Al2Ga2N3P [Cm] by LDA (remark: doubtful: the gap is so narrow that the bands may be inverted) => m<sub>h</sub>* (harmonic average over directions) 0.349 m_0
FrRbKH<sub>3</sub> (francium rubidium potassium hydride) [C2/m, monoclinic] by r²SCAN => m<sub>h</sub>* (harmonic average over directions) 0.874 m_0, maximum zone-centre vibrational frequency of the computational cell 749.6 cm^-1, mixing energy relative to FrK<sub>2</sub>H<sub>3</sub> and FrRb<sub>2</sub>H<sub>3</sub> in the P-3m1 structure 2.610 meV atom⁻¹
La<sub>2</sub>Al<sub>2</sub>Se<sub>3</sub>S [Pm, monoclinic] by mTASK => m<sub>h</sub>* (harmonic average over directions) 0.533 m_0
Hg<sub>2</sub>Zn<sub>2</sub>SeS<sub>3</sub> [C2, monoclinic] by r²SCAN => m<sub>h</sub>* (harmonic average over directions) 0.222 m_0, maximum zone-centre vibrational frequency of the computational cell 309.4 cm^-1, mixing energy relative to HgZnS<sub>2</sub> and HgZnSe<sub>2</sub> in the I-42d structure 3.526 meV atom⁻¹
ordered Mg<sub>1.25</sub>Cd<sub>0.75</sub>C [P-43m, cubic] by r²SCAN => m<sub>h</sub>* (harmonic average over directions) 0.501 m_0, maximum zone-centre vibrational frequency of the computational cell 476.2 cm^-1
AgBiF4 [I41/amd] by PBEsol+D3 => m<sub>h</sub>* (harmonic average over directions) 5.896 m_0, Voigt–Reuss–Hill shear modulus 24.08 GPa, aggregate Young's modulus Y (VRH) 66.36 GPa, stiffness matrix element C11 122.0 GPa, stiffness matrix element C12 74.54 GPa
AgAlGeSe<sub>4</sub> [I-4, tetragonal] by HSE => m<sub>h</sub>* (harmonic average over directions) 1.087 m_0
PbZnS<sub>2</sub> (lead zinc sulfide) [R-3m, rhombohedral] by r²SCAN => m<sub>h</sub>* (harmonic average over directions) 0.341 m_0
YScIn<sub>2</sub>N<sub>4</sub> (yttrium scandium indium nitride) [P4mm, tetragonal] by GGA-PBEsol (remark: doubtful) => m<sub>h</sub>* (harmonic average over directions) 0.769 m_0
B2NP [P3m1] by LDA (VWN) (remark: doubtful: the gap is so narrow that the bands may be inverted) => m<sub>h</sub>* (harmonic average over directions) 0.326 m_0
CdZn<sub>2</sub>SSe<sub>2</sub> [Cm, monoclinic] by GGA-PBEsol => m<sub>h</sub>* (harmonic average over directions) 0.243 m_0, Voigt–Reuss–Hill shear modulus 24.65 GPa, aggregate Young's modulus Y (VRH) 65.50 GPa, isotropic Poisson ratio (VRH) 0.329, aggregate compressional wave velocity V<sub>P</sub> 4.302 km/s
MgCaZn<sub>3</sub>Te<sub>5</sub> (magnesium calcium zinc telluride) [Imm2, orthorhombic] by r²SCAN+D3(BJ) => m<sub>h</sub>* (harmonic average over directions) 0.754 m_0
RbIF<sub>2</sub> [P6<sub>3</sub>/mmc, hexagonal] by PBEsol+D3(BJ) => m<sub>h</sub>* (harmonic average over directions) 1.360 m_0, stiffness matrix element C11 27.89 GPa, stiffness matrix element C12 16.18 GPa, stiffness matrix element C13 18.81 GPa, stiffness matrix element C33 30.98 GPa
Ga4AlN5 [I-4] by mTASK => m<sub>h</sub>* (harmonic average over directions) 0.454 m_0
HfGeO4 [P-421m] by BLYP => m<sub>h</sub>* (harmonic average over directions) 2.029 m_0
MgLaNS [P4/mmm, tetragonal] by TASK (remark: doubtful) => m<sub>h</sub>* (harmonic average over directions) 0.590 m_0
Mg2Zn2SnPbO8 [C2/m] by r²SCAN+rVV10 (remark: doubtful) => m<sub>h</sub>* (harmonic average over directions) 3.203 m_0
BaHfSb<sub>2</sub>O<sub>8</sub> [P-3m1, trigonal] by WC => m<sub>h</sub>* (harmonic average over directions) 2.316 m_0
ScGaBi2S6 [Pm] by r²SCAN+rVV10+SOC => m<sub>h</sub>* (harmonic average over directions) 0.602 m_0, mixing energy relative to ScBiS<sub>3</sub> and GaBiS<sub>3</sub> in the P21/m structure 24.63 meV atom⁻¹
Mg<sub>2</sub>In<sub>2</sub>BrCl<sub>5</sub> [I4/mmm, tetragonal] by r²SCAN => m<sub>h</sub>* (harmonic average over directions) 0.771 m_0, maximum zone-centre vibrational frequency of the computational cell 289.8 cm^-1
GaAl<sub>2</sub>N<sub>2</sub>Sb [P2<sub>1</sub>, monoclinic] by AM05 => m<sub>h</sub>* (harmonic average over directions) 0.439 m_0
CaSiN<sub>2</sub> [I-42d, tetragonal] by r²SCAN => m<sub>h</sub>* (harmonic average over directions) 1.313 m_0, Voigt–Reuss–Hill shear modulus 85.21 GPa, aggregate Young's modulus Y (VRH) 215.2 GPa, stiffness matrix element C11 358.8 GPa, stiffness matrix element C12 70.93 GPa
CaGeSe<sub>2</sub> [Pm, monoclinic] by SCAN+rVV10 (remark: doubtful) => m<sub>h</sub>* (harmonic average over directions) 0.180 m_0
Sn3Se2I2 [C2/m] by r²SCAN => m<sub>h</sub>* (harmonic average over directions) 0.251 m_0
AgHgPO<sub>4</sub> [Pc, monoclinic] by LDA (remark: doubtful) => m<sub>h</sub>* (harmonic average over directions) 3.174 m_0
In<sub>2</sub>TaNbO<sub>8</sub> (indium tantalum niobium oxide) [P2, monoclinic] by HSE => m<sub>h</sub>* (harmonic average over directions) 1.872 m_0, Voigt–Reuss–Hill shear modulus 73.96 GPa, aggregate Young's modulus Y (VRH) 196.3 GPa, maximum zone-centre vibrational frequency of the computational cell 828.6 cm^-1, mixing energy relative to InTaO<sub>4</sub> and InNbO<sub>4</sub> in the P2/c structure -0.058 meV atom⁻¹, isotropic Poisson ratio (VRH) 0.327
Bi<sub>2</sub>O<sub>2</sub>Se [Immm, orthorhombic] by PBEsol+D3(BJ) => m<sub>h</sub>* (harmonic average over directions) 0.723 m_0 [experimental value: Bi2O2Se (I4/mmm): hole mass 0.3 m_e (single crystal, transverse, ARPES)]
As1 Na2 Se4 Tl1 [I-42m, No. 121] by r²SCAN-L (remark: doubtful) => m<sub>h</sub>* (harmonic average over directions) 0.846 m_0
RbKNaAs [P63mc] by r²SCAN => m<sub>h</sub>* (harmonic average over directions) 0.954 m_0
half-Heusler TiIrAs by LDA => m<sub>h</sub>* (harmonic average over directions) 0.432 m_0, Voigt–Reuss–Hill shear modulus 67.66 GPa, aggregate Young's modulus Y (VRH) 182.1 GPa, stiffness matrix element C11 262.4 GPa, stiffness matrix element C12 163.9 GPa
CsRbCa2Bi2 [P4mm] by LDA (remark: doubtful) => m<sub>h</sub>* (harmonic average over directions) 0.827 m_0
ordered Rb<sub>0.5</sub>Li<sub>0.5</sub>Cl [P4/nmm, tetragonal] by r²SCAN (remark: doubtful) => m<sub>h</sub>* (harmonic average over directions) 1.089 m_0